1. ordered AlP₀.₅As₀.₅ [P3m1], +3% biaxial strain in the (0001) plane, other dimensions held: PBE theoretical smallest direct gap 1.471 eV
2. Ca2Nb2O7 [Fd-3m]: PBE theoretical smallest direct gap 1.675 eV
3. LiAlO₂ [R3̄m]: GW (G₀W₀@PBE) theoretical smallest direct gap 6.061 eV
4. Li₂NbBiO₆ [R3]: HSE06@PBE theoretical smallest direct gap 3.027 eV
5. InGa₂Al₃N₆ [P3m1], -3% uniaxial strain along [0001], other dimensions held: PBEsol theoretical smallest direct gap 1.450 eV
6. InGaAl₄N₆ [P3m1]: LDA theoretical smallest direct gap 1.450 eV
7. SrSnO2 [R3m]: PBEsol theoretical smallest direct gap 2.417 eV
8. ordered Si₀.₂₅Ge₀.₇₅O₂ [Immm], -1.5% biaxial strain in the (001) plane: PBE+D3(BJ) theoretical smallest direct gap 2.159 eV
9. MgBe₂H₆ [C222]: HSE06@PBE theoretical smallest direct gap 6.631 eV
10. ordered WSe₀.₂₅Te₁.₇₅ [P3m1], +1% biaxial strain in the (0001) plane: rev-vdW-DF2 theoretical smallest direct gap 0.569 eV
11. ZrS₂, 2D form, +4% uniaxial strain along a shortest lattice vector: HSE06 theoretical smallest direct gap 2.360 eV
12. CuNbO₃ [R3̄c], -3% uniaxial strain along [11-20]: B3LYP theoretical smallest direct gap 1.764 eV [experiment: unstrained CuNbO3 (C2/m): smallest direct gap = 2.09 eV (powder, diffuse reflectance)]